Computed values

We ran PBEsol on Au9InSb2 in P-3m1, #164 (remark: without LO-TO splitting) and found that its top zone-centre optical mode is 144 cm-1. We ran LDA on Ca2AgCuP2 in P-6m2, #187 and found that its heat of formation is -0.85 eV per atom. We ran PBEsol on zircon-type ScVO4 in I41/amd (at 6 GPa) and found that its cell volume per atom is 11.2 Å3/atom. Experiment gives ScVO4 (I41/amd) at ambient pressure a volume of 11.72 Å³/atom (diffraction). We ran PBEsol on YScCuAg in P4mm (on the lattice of YScAuAg) and found that its bulk resistivity × MFP, basal plane is 12.00 10⁻¹⁶ Ω m² and its c-axis resistivity scaling figure of merit (ρ0λ) is 20.14 10⁻¹⁶ Ω m². When CaRh2GeP in I4mm, #107 (lattice fixed to that of BaRh2GeP) is calculated with PBEsol, the N(E) within ~0.2 eV of EF is 0.348 states/eV per atom, the direction-averaged ωp is 3.353 eV, the intraband plasma frequency ωp (E ∥ ab) is 3.535 eV, the intraband plasma frequency ωp (E ∥ c) is 2.954 eV, the directionally averaged resistivity–mean free path product is 22.82 10⁻¹⁶ Ω m² and the bulk resistivity × MFP, basal plane is 21.25 10⁻¹⁶ Ω m². When InGaSTe in P-3m1, #164 ((0001) in-plane biaxial strain of -0.5%) is calculated with rVV10, the lowest zone-center optical phonon frequency (negative if imaginary) is 19.47 cm-1. When Cs3RbCu2P2 in Pm, #6 is calculated with HSE06, the calculated minimum direct energy gap is 1.684 eV. We ran r²SCAN on TiAg2 in P6/mmm, #191 and found that its N(E) within ~0.2 eV of EF is 0.806 states/eV per atom, its ⟨vF⟩ is 3.992 10⁵ m/s and its E − E(P4/nmm) is 142.1 meV/atom. When Pb4ZnCuO6 in C2/m, #12 (lattice fixed to that of Ba4ZnCuO6) is calculated with r²SCAN, the magnetic moment per atom is 0.08 μB per atom. When CuSnBi in P6_3mc, #186 is calculated with MS2 (remark: doubtful: it includes the strain energy of another functional's geometry), the heat of formation is 0.08 eV per atom. We ran PET-OMAD-S (machine-learned potential) on Pd4Al3 in Immm and found that its cell volume per atom is 14.4 Å3/atom. We ran PBEsol on InAl3Sb4 in P-43m, #215 (at 2 GPa) and found that its calculated minimum direct energy gap is 0.890 eV. We ran r²SCAN on InAl3B2P6 in P3m1, #156 and found that its calculated bandgap is 0.00 eV. When CoAsS in Pmn2_1, #31 (under +1.2% shear between [010] and [001]) is calculated with HSE06, the calculated minimum direct energy gap is 1.750 eV. We ran r²SCAN on VMoPd in P4/nmm, #129 and found that its heat of formation is -0.16 eV per atom. We ran PBEsol on AuZn5 in P-62m, #189 and found that its lowest zone-center optical phonon frequency (negative if imaginary) is 87.02 cm-1. When SrZrP2O8 in C2/m, #12 is calculated with HSE06+BSE, the binding energy of the first direct exciton is 1.198 eV, the first bright exciton energy EX is 4.861 eV and the BSE refractive index at 589 nm is 1.814. We ran r²SCAN on CoRhFeGa in Pmmm and found that its D_calc is 9.418 g/cm3, its nearest-neighbor distance averaged over all atoms is 2.521 Å, its average nearest-neighbor distance around Co (CN = 8) is 2.544 Å and its average nearest-neighbor distance around Rh (CN = 8) is 2.544 Å. When CsBr2 in C2/m, #12 (lattice fixed to that of FrBr2) is calculated with r²SCAN (remark: without LO-TO splitting), the top zone-centre optical mode is 219 cm-1. When zincblende ZnSe in F-43m, #216 (uniaxially strained by +3% along [001]) is calculated with PBEsol, the E_strained − E_unstrained is 3.192 meV/atom and the uniaxial stress (tension positive) is 1.579 GPa. When CsBa2O6At in R-3, #148 (lattice fixed to that of RbBa2O6At) is calculated with HSE06, the calculated bandgap is 3.28 eV. We ran r²SCAN on CsInCl2 in C2/c and found that its Cl-site bond length averaged over the 5 nearest neighbours is 3.278 Å. When LuSc4 in I4/mmm, #139 is calculated with PBEsol, the bulk elastic modulus is 52 GPa. We ran HSEsol+SOC on Zr2AgIn in Cmmm, #65 and found that its calculated bandgap is 0.00 eV. When Mg2Si2PSb3 in C2, #5 is calculated with LDA, the cell volume per atom is 26.7 Å3/atom. When MgZnSSe in Pmm2, #25 (at 1 GPa) is calculated with LDA, the calculated bandgap is 1.90 eV. When BaPt3B2 in P6/mmm, #191 (lattice fixed to that of BaRh3B2) is calculated with LDA, the N(E) within ~0.2 eV of EF is 0.534 states/eV per atom. We ran PET-MAD-S 1.6+D3(BJ) (machine-learned potential) on 1T-HfSe2 in P-3m1, #164 (uniaxially strained by -0.5% along [11-20]) and found that its E_strained − E_unstrained is 0.220 meV/atom and its uniaxial stress (tension positive) is -0.566 GPa. We ran PBEsol on CsAgZnSe2 in I-4m2, #119 (remark: doubtful: it relaxed to a cell whose proportions differ from the given one's by over 8%) and found that its cell volume per atom is 25.9 Å3/atom. We ran GFN1-xTB (tight binding) on alpha-Ti in P6_3/mmc, #194 (uniaxially strained by -0.5% along [11-20]) and found that its cell volume per atom is 18.3 Å3/atom. Experiment gives unstrained Ti (P63/mmc) a volume of 17.66 Å³/atom (diffraction). We ran LDA on CsNaAsH in P3m1 and found that its heat of formation is -0.50 eV per atom. We ran LDA on PbAg2S2 in P-3m1, #164 and found that its heat of formation is -0.26 eV per atom.